Computed values

r2SCAN+rVV10 run on rhombohedral CaMgGaP2 [R-3m, #166] finished: energy of formation = -0.93 eV/atom
r2SCAN+rVV10 run on Ba2AuP7 [P21/m] finished: density = 4.54 g/cm³, energy above competing phases = 82 meV/atom, cohesive energy = 3.94 eV/atom
r²SCAN run on monoclinic RuP4 finished: energy of formation = -0.51 eV/atom
r²SCAN run on tetragonal PbTeO3 [P4_1, #76] finished: computed least direct gap = 3.48 eV
r2SCAN+rVV10 run on tetragonal LaReN2 [P4/mmm, #123] finished: volume = 14.0 Å³/atom
HSE06 run on orthorhombic RbH2PO2 [Imm2, #44] finished: volume = 16.9 Å³/atom; vs expt.: RbH2PO2 (Pnma): volume = 16.05 Å³/atom (298 K, diffraction)
r2SCAN+rVV10 run on orthorhombic CsTlTeS2 [Cmc2_1, #36] finished: volume = 32.3 Å³/atom
r²SCAN run on hexagonal TaWSi [P-62m, #189] finished: net moment = 0.00 μB/atom